DFT results

At the r²SCAN level, the scandium manganese arsenide Sc6MnAs2 in #189 shows an average volume per atom of 20.5 A^3/atom.
At the r²SCAN level, ZnRuSbO6 in #102 shows an average volume per atom of 11.0 A^3/atom.
According to r2SCAN+U, Fe3O4 in P2/m has an average volume per atom of 10.8 A^3/atom. Measurements on Fe3O4 (Fd-3m) find a volume of 10.58 Å³/atom (diffraction).
At the r²SCAN level, TiV5 intermetallic in #2 shows an average volume per atom of 14.0 A^3/atom.
At the r²SCAN level, Ti2TaNb3 intermetallic in #2 shows an average volume per atom of 17.7 A^3/atom.
According to r2SCAN+rVV10, C26H39Cl2N2O4Sc in C2 has an average volume per atom of 8.7 A^3/atom.
According to r2SCAN+U, SrBiPuO6 in P-31c has an average volume per atom of 16.5 A^3/atom.
According to r2SCAN+U, the terbium chromium oxide TbCrO4 in #88 has an average volume per atom of 11.8 A^3/atom. In the lab, TbCrO4 (I41/amd) shows a volume of 13.44 Å³/atom (diffraction).
According to r²SCAN, Zn2GeSiN4 in #121 has an average volume per atom of 10.7 A^3/atom.
According to r²SCAN, the rhodium gold silicide Rh2AuSi4 in #166 has an average volume per atom of 15.7 A^3/atom.
At the r²SCAN level, LuNi4Cd intermetallic in #216 shows an average volume per atom of 13.7 A^3/atom.
At the r²SCAN level, Sc3Pd12Ga intermetallic in #123 shows an average volume per atom of 15.4 A^3/atom.
According to r2SCAN+rVV10, the rubidium thallium copper bromide RbTlCuBr4 in #2 has an average volume per atom of 31.2 A^3/atom.
At the r²SCAN level, NiCu3 in Pnma shows an average volume per atom of 11.1 A^3/atom.
According to r²SCAN, HfFeIr4Zn2 intermetallic in #123 has an average volume per atom of 14.4 A^3/atom.
According to r²SCAN, Ta4NbMo5 intermetallic in #123 has an average volume per atom of 16.6 A^3/atom.
At the r²SCAN level, TaVSn intermetallic in #107 shows an average volume per atom of 17.4 A^3/atom.
At the r²SCAN level, Y3CuSe2 in C2/m shows an average volume per atom of 23.9 A^3/atom.
According to r²SCAN, TeO3 in #33 has an average volume per atom of 12.1 A^3/atom. Experiment gives TeO3 (R-3c) a volume of 11.35 Å³/atom (diffraction).
According to r²SCAN, TaMnRh6 intermetallic in #123 has an average volume per atom of 14.1 A^3/atom.
According to r²SCAN, the strontium actinium uranium nitride Sr3Ac2UN6 in #12 has an average volume per atom of 18.6 A^3/atom.
At the r²SCAN level, the yttrium iridium boride Y2IrB10 in #55 shows an average volume per atom of 10.3 A^3/atom.
At the r²SCAN level, Ce2MnO2Te2 in #12 shows an average volume per atom of 22.3 A^3/atom.
According to r²SCAN, the strontium rhodium phosphide SrRhP in #198 has an average volume per atom of 21.2 A^3/atom.